HSE06 predicts that trigonal Ga2Al2N3P in P3m1 ((0001) biaxial strain, ε_∥ = +1.6%, ε_⊥ = 0) (remark: without LO-TO splitting) has a highest Γ-point phonon frequency of 741 1/cm.

PET-OMAD-S (machine-learned potential) predicts that cubic NbIrCuAl in F-43m (remark: without LO-TO splitting) has a highest Γ-point phonon frequency of 276 1/cm.

r²SCAN predicts that orthorhombic PbCd3Se3Te in Pmm2 (biaxially strained by -3% in the (010) plane) (remark: without LO-TO splitting) has a highest Γ-point phonon frequency of 187 1/cm.

EAM (force field) predicts that monoclinic NiPt2Au9 in C2/m (biaxially strained by +1.5% in the (001) plane) (remark: without LO-TO splitting) has a highest Γ-point phonon frequency of 182 1/cm.

r²SCAN predicts that rhombohedral Ca2BiNbO6 in R-3 (remark: without LO-TO splitting) has a highest Γ-point phonon frequency of 734 1/cm.

PET-OMat-S (machine-learned potential) gives trigonal Ga2AlPSb2 in P3m1 (remark: without LO-TO splitting) a highest Γ-point phonon frequency of 339 1/cm.

In experiments on Zn2GeO4 (R-3), the highest zone-centre phonon is 802 cm⁻¹ (micro-Raman). r²SCAN gives tetragonal Zn2GeO4 (zinc germanate) in I-42d (remark: without LO-TO splitting) a highest Γ-point phonon frequency of 775 1/cm.

GAM gives rhombohedral PbHg4Se2Te3 in R3m (remark: without LO-TO splitting) a highest Γ-point phonon frequency of 130 1/cm.